BaSrFeH6 (F-43m), on the lattice of BaCaFeH6 by PBEsol → lowest q = 0 optical phonon frequency ν$_{opt}$ (minus sign if imaginary) 125.9 cm^-1
MnCrGa2 (Fm-3m) by r2SCAN+rVV10 → total magnetic moment per atom 1.16 Bohr magnetons per atom
AsGaIn$_2$P$_2$ (P3m1) by LDA → volume per atom 24.2 Å^3/atom
Be$_3$In (P$\bar{6}$m2) by PET-OMAD-S (machine-learned potential) → lowest q = 0 optical phonon frequency ν$_{opt}$ (minus sign if imaginary) 84.77 cm^-1
moissanite-6H (carborundum) by PBE → m$_h$* (harmonic average over directions) 0.635 mₑ [lab value: hole mass = 1 m_e (6H)]
MoN$_2$Ti (P6$_3$/mmc), (0001) plane strained biaxially by -3% by PBE → length of lattice vector a 2.776 Å, cell length c 11.31 Å, mass per unit volume 7.558 g/cm³, average nearest-neighbour interatomic distance 2.127 Å, shortest N nearest-neighbour distance 2.116 Å, longest N bond length in the first coordination shell 2.159 Å
GeSi$_3$ (Imm2), (010) plane strained biaxially by +1.5% by Tersoff (force field) → lowest q = 0 optical phonon frequency ν$_{opt}$ (minus sign if imaginary) 129.5 cm^-1
MgSSeZn (P3m1), (0001) plane strained biaxially by -1% by PBE → computed minimum direct band gap 1.652 eV
AlLaO$_6$Sc$_2$ (P3m1) by PBE → m$_h$* (harmonic average over directions) 1.401 mₑ
C15 Zn$_2$Zr (Fd$\bar{3}$m), 2.5 GPa by LDA → density of states within about 0.2 eV of the Fermi energy 1.214 states/eV per atom
Ca4P2O (I4/mmm) by LDA → m$_h$* (harmonic average over directions) 0.511 mₑ
Ir$_2$RhTa (P4/mmm) by PBEsol → E$_{form}$ -0.68 eV/atom
hexagonal gallium monosulfide, (0001) plane strained biaxially by +1.5% by PBE+D3(BJ) → length of lattice vector a 3.641 Å, cell length c 15.30 Å, mass per unit volume 3.850 g/cm³, average nearest-neighbour interatomic distance 2.356 Å, shortest Ga nearest-neighbour distance 2.356 Å, longest Ga bond length in the first coordination shell 2.449 Å [lab value: unstrained GaS (GaS type, P63/mmc): a = 3.587 Å; unstrained GaS (P63/mmc): density = 3.86 g/cm³ (298 K)]
Mo$_3$S$_8$W (Pmm2), (010) in-plane biaxial strain of +2%, no out-of-plane cell relaxation by HSE06@PBE → computed electronic band gap 1.09 eV
Cu (Fm-3m) by PBEsol → bulk modulus 166 GPa [lab value: bulk modulus = 137 GPa (fcc, 298 K)]
As$_2$CdTi (R3m) by PBEsol → E$_{form}$ -0.12 eV/atom
corundum-type gallia, 6 GPa by PET-MAD-S 1.6 (machine-learned potential) → volume per atom 9.4 Å^3/atom [lab value: Ga2O3 (C2/m) at ambient pressure: volume = 10.44 Å³/atom (273 K, diffraction)]
CeTi2Ga2Sb (P4mm), at 1 GPa by PBE → near-E$_F$ spin polarization 44.64 %, largest local spin magnetic moment μ$_{spin}$ 0.708 Bohr magnetons
Cu$_2$MgO$_4$ (I4$_1$/a), 3 GPa by revPBE+D3(BJ) → computed minimum direct band gap 0.688 eV
CoO$_4$Te (P2$_1$/c) by PBE+U → E$_{form}$ -1.46 eV/atom
β-Ge3N4 (P63/m), +0.5% biaxial strain in the (0001) plane by PBEsol → strain energy 0.819 meV per atom, mean biaxial stress (tension positive) 2.018 GPa
GaInTe$_2$, nanosheet by PBEsol → computed electronic band gap 1.40 eV
CaMoO$_6$SrZr (Pmmm) by PBEsol → mass per unit volume 5.231 g/cm³, average nearest-neighbour interatomic distance 2.155 Å, length of lattice vector a 4.013 Å, unit cell dimension b 5.690 Å, cell length c 5.713 Å, avg. NN distance at the Mo site (6 neighbors) 1.983 Å
B$_4$CdH$_{16}$Mg (Cmm2) by PBEsol → length of lattice vector a 8.194 Å, unit cell dimension b 8.278 Å, cell length c 5.658 Å, mass per unit volume 1.697 g/cm³, average nearest-neighbour interatomic distance 1.303 Å
In8Se7S (Pm) by r2SCAN+D4 (remark: doubtful: it includes the strain energy of another functional's geometry) → E$_{form}$ -0.68 eV/atom
MoSSeTe$_2$W (Pmn2$_1$), (010) in-plane biaxial strain of +3.6%, no out-of-plane cell relaxation by PBE+D3(BJ) → average nearest-neighbour interatomic distance 2.571 Å, shortest Mo nearest-neighbour distance 2.433 Å, longest Mo bond length in the first coordination shell 2.744 Å
GeHfO$_8$SiZr (I$\bar{4}$), (001) plane strained biaxially by +0.8% by PBE (remark: doubtful) → m$_h$* (harmonic average over directions) 1.533 mₑ
HfO$_8$Si$_2$Zr (I$\bar{4}$m2), +3% uniaxial deformation along [001], cell otherwise fixed by PBE → average nearest-neighbour interatomic distance 1.737 Å, shortest Hf nearest-neighbour distance 2.146 Å, longest Hf bond length in the first coordination shell 2.330 Å
rock salt scandium mononitride (Fm$\bar{3}$m), under uniaxial strain of -2.4% in the [110] direction by PBE → density of states within about 0.2 eV of the Fermi energy 0.023 states/eV per atom, strain energy 8.246 meV per atom, longitudinal stress in uniaxial tension (+) or compression (−) -9.712 GPa
BaO$_6$PbZr$_2$ (P4/mmm) by PBE → electron effective mass 0.92 mₑ
CoMn$_2$Ni (Pmmm) by PET-OMat-S (machine-learned potential) (remark: not the ground state) → bulk modulus 175 GPa
SnGe3Se2S2 (Pm), -1.5% biaxial strain in the (001) plane by rev-vdW-DF2 → longest Se bond length in the first coordination shell 3.164 Å, ε$_⊥$ (normal to the (001) plane) 0.644 %